Calculated properties

[AM05] cubic Mn3Sn (Pm-3m, #221) (remark: not the ground state): calculated band gap E_g = 0.0 eV [experimental value: Mn3Sn (P63/mmc): band gap 0 eV (a metal, no gap)]
[r2SCAN] KNaMg2Bi2 (P4mm): calculated band gap E_g = 0.7 eV
[r²SCAN-L] orthorhombic ZrVC (Cmmm, #65): calculated band gap E_g = 0.0 eV
[HSEsol] orthorhombic Hf2ZrTiO8 (Cmm2, #35), (001) in-plane biaxial strain of +1.2%: calculated band gap E_g = 4.3 eV
[RS-DDH] weberite Sr2Sb2O7, (001) in-plane biaxial strain of -0.8%: calculated band gap E_g = 4.4 eV [experimental value: unstrained Sr2Sb2O7 (Imma): band gap 3.86 eV (powder, UV-vis diffuse reflectance)]
[r²SCAN+D3(BJ)] LaScO3 (P-6m2): calculated band gap E_g = 2.0 eV [experimental value: LaScO3 (Pnma): band gap 6.0 eV (onset of optical conductivity)]
[v2-sregTM] tetragonal VP (I41md, #109): calculated band gap E_g = 0.0 eV
[DD-r²SCANH] CdAs2 (I4122), -1.5% biaxial strain in the (110) plane: calculated band gap E_g = 1.1 eV [experimental value: unstrained CdAs2 (I4122): band gap 1.0 eV (298 K)]
[HSE06] trigonal Sn2PtTe6 (P-3m1, #164): calculated band gap E_g = 0.0 eV
[HSE06] VFeO3 (R3) (remark: doubtful): calculated band gap E_g = 1.9 eV
[HSE06+D3(BJ)] monoclinic SrBi2O4 (C2/m, #12), [001] axis strained uniaxially by -1%: calculated band gap E_g = 3.7 eV
[HSE03] NiAs-type CoS: calculated band gap E_g = 0.0 eV